Mn2Sn (P63/mmc): calculated and measured properties

Net moment: calculated: DFT-r2SCAN 0 μB/atom | lab: 0.9 μB (saturation moment per atom)
Volume: calculated: DFT-r2SCAN 17.75 Å³/atom | lab: 15.48 Å³/atom (diffraction)